Calculated properties

Crystal & Space group & System & Theory & Remark & Result & measured \\
\hline
Zn2SeTe & #156 & - & AM05 & - & directionally averaged hole effective mass (harmonic mean) 0.247 m_0; arithmetic mean of the Voigt and Reuss shear moduli 23.79 GPa; isotropic Young's modulus in the Voigt–Reuss–Hill (VRH) scheme 63.18 GPa; C11 93.62 GPa; C12 47.15 GPa & - \\
CoPt & Pm-3m & - & GGA-PBEsol & - & unit-cell edge length a 2.967 angstrom; density ρ 16.15 g/cc; nearest-neighbor distance averaged over all atoms 2.570 angstrom; d_min(Pt–any atom) 2.570 angstrom & CoPt (P4/mmm): density 15.5 g/cm³ (equiatomic permanent-magnet alloy) \\
SnSi3C4 & Cm & - & GGA-PBE & - & directionally averaged hole effective mass (harmonic mean) 0.673 m_0 & - \\
lithium lead hydride LiPbH3 & #221 & - & GGA-PBEsol & - & density of states within about 0.2 eV of the Fermi energy 0.149 states/eV per atom; arithmetic mean of the Voigt and Reuss shear moduli 22.71 GPa; isotropic Young's modulus in the Voigt–Reuss–Hill (VRH) scheme 58.58 GPa; C11 62.81 GPa; C12 38.33 GPa; C44 34.31 GPa & - \\
cesium nickel oxide Cs2NiO2 & #139 & - & WC & - & largest atomic spin magnetic moment 1.240 Bohr magnetons & - \\
B2 TaRu & Pm-3m & - & SevenNet-0 (machine-learned potential) & without LO-TO splitting & highest Γ-point phonon frequency 46 cm^-1 & - \\
Mo7Ir3 intermetallic & #156 & - & GGA-PBE & - & ΔEf 0.04 eV atom⁻¹ & - \\
vanadium(IV) oxide (VO2) & #87 & at 10 GPa & SevenNet-0 (machine-learned potential) & - & V/N 11.5 A^3/atom & VO2 (P21/c) at ambient pressure: volume 9.84 Å³/atom (diffraction) \\
tantalum tungsten carbide Ta3W2C5 & #12 & at the lattice parameters of Ta3Nb2C5 & GGA-PBEsol & - & density of states within about 0.2 eV of the Fermi energy 0.367 states/eV per atom & - \\
AlW intermetallic & #65 & - & WC & - & density of states within about 0.2 eV of the Fermi energy 0.469 states/eV per atom; ⟨vF⟩ 7.254 10⁵ m/s & - \\
yttrium aluminum nitride YAl3N4 & #6 & - & GGA-PBE & - & density ρ 3.794 g/cc; nearest-neighbor distance averaged over all atoms 1.928 angstrom; unit-cell edge length a 5.191 angstrom; lattice parameter b 3.283 angstrom; lattice constant c 5.802 angstrom; β (conventional cell) 90.89 deg & - \\
LuMnHg2 intermetallic & #123 & -1% (100) biaxial strain & GGA-PBEsol & - & total magnetic moment per atom 0.00 Bohr magnetons per atom & - \\
Ag3Hg intermetallic & #221 & - & revPBE & - & density of states within about 0.2 eV of the Fermi energy 0.263 states/eV per atom; ⟨vF⟩ 13.36 10⁵ m/s; arithmetic mean of the Voigt and Reuss shear moduli 26.91 GPa; isotropic Young's modulus in the Voigt–Reuss–Hill (VRH) scheme 73.28 GPa; C11 105.2 GPa; C12 79.98 GPa & - \\
WC-type tantalum mononitride & - & -3% (0001) biaxial strain & GGA-PBEsol & - & density of states within about 0.2 eV of the Fermi energy 0.031 states/eV per atom; strain energy 54.87 meV per atom; average in-plane normal stress (+ tensile, − compressive) -28.25 GPa & - \\
lithium tantalum oxide Li5TaO5 & #12 & +0.75% strain applied along the [100] axis & GGA-PBE & - & longest O bond length in the first coordination shell 2.148 angstrom; avg. transverse strain εT -0.124 % & - \\
CoCuAl intermetallic & #74 & at 8 GPa & GGA-PBEsol & - & unit-cell edge length a 4.530 angstrom; lattice parameter b 4.642 angstrom; lattice constant c 6.657 angstrom; density ρ 7.092 g/cc; nearest-neighbor distance averaged over all atoms 2.425 angstrom; minimum first-shell distance around Co 2.321 angstrom & - \\
wurtzite AlAs & P63mc & - & GGA-PBE & - & density ρ 3.587 g/cc; nearest-neighbor distance averaged over all atoms 2.481 angstrom; unit-cell edge length a 4.047 angstrom; lattice constant c 6.652 angstrom; ⟨dNN⟩ (As site, 4-fold coordination) 2.484 angstrom & AlAs (phase not stated): density 3760 kg/m³ (4 K) \\
NdNiPdAl3 intermetallic & #194 & - & GGA-PBEsol & - & total magnetic moment per atom 0.55 Bohr magnetons per atom & - \\
Ba2Pd4PAs3 & P4mm & +2% biaxial strain in the (110) plane, other dimensions held & GGA-PBE & doubtful & density of states within about 0.2 eV of the Fermi energy 0.378 states/eV per atom; strain energy 6.066 meV per atom & - \\
gallium aluminum oxide Ga3AlO6 & #8 & +1.6% strain along [010], no Poisson relaxation & PET-MAD-S 1.6+D3(BJ) (machine-learned potential) & - & strain energy 2.838 meV per atom; uniaxial stress σ (positive in tension) 5.541 GPa & - \\
Sn4S5Se3 & R3m & -0.8% biaxial strain in the (0001) plane & GGA-PBE & - & theoretical energy gap 0.46 eV & unstrained SnS1.25Se0.75 (alloy, P-3m1): optical gap 1.71 eV (300 K, piezoreflectance) \\
GeHfSiO6 & #1 & - & PBE0@PBE & - & theoretical energy gap 7.10 eV & - \\
rock-salt scandium mononitride & #225 & - & r²SCAN & - & bulk modulus B0 214 GPa & bulk modulus 221 GPa (powder, synchrotron XRD in a diamond anvil cell to 53.9 GPa) \\
InBN2 & #156 & - & LDA & - & directionally averaged hole effective mass (harmonic mean) 0.435 m_0 & - \\
zirconium vanadium carbide Zr3V3C4 & #156 & - & optB88-vdW & doubtful: it includes the strain energy of another functional's geometry & ΔEf -0.51 eV atom⁻¹ & - \\
Cd3ZnTe4 & P-43m & - & r²SCAN & - & bulk modulus B0 43 GPa & - \\
yttrium scandium nitride YSc5N6 & #47 & - & MACE-MPA-0 (machine-learned potential) & - & arithmetic mean of the Voigt and Reuss shear moduli 151.6 GPa; isotropic Young's modulus in the Voigt–Reuss–Hill (VRH) scheme 355.6 GPa; Poisson's ratio (Voigt–Reuss–Hill average) 0.172; polycrystalline longitudinal elastic wave velocity vl 9.184 km s⁻¹; aggregate shear-wave velocity VS 5.777 km s⁻¹; ΘD (elastic) 824.4 K & - \\
half-Heusler ErNiSb & F-43m & -1.5% biaxial strain in the (001) plane & PET-OMat-S (machine-learned potential) & - & V/N 20.4 A^3/atom & unstrained ErNiSb (F-43m): volume 20.55 Å³/atom (diffraction) \\
CdHgSTe & #160 & - & r²SCAN & - & ΔEf -0.38 eV atom⁻¹ & - \\
indium gallium nitride InGaN2 & #115 & - & r²SCAN & without LO-TO splitting & highest Γ-point phonon frequency 627 cm^-1 & - \\
Ge3Si & #166 & +1.5% (0001) biaxial strain & r²SCAN & - & strain energy 5.932 meV per atom; average in-plane normal stress (+ tensile, − compressive) 2.775 GPa & - \\
C54 titanium disilicide & - & +1.2% (001) biaxial strain & GGA-PBEsol & - & unit-cell edge length a 4.819 angstrom; lattice parameter b 8.280 angstrom; lattice constant c 8.474 angstrom; density ρ 4.087 g/cc; nearest-neighbor distance averaged over all atoms 2.527 angstrom; minimum first-shell distance around Ti 2.539 angstrom & TiSi2 (Fddd): a = 4.8, b = 8.268, c = 8.552 Å (diffraction, on the paper's own axes); unstrained TiSi2 (C54, Fddd): density 4.02 g/cm³ \\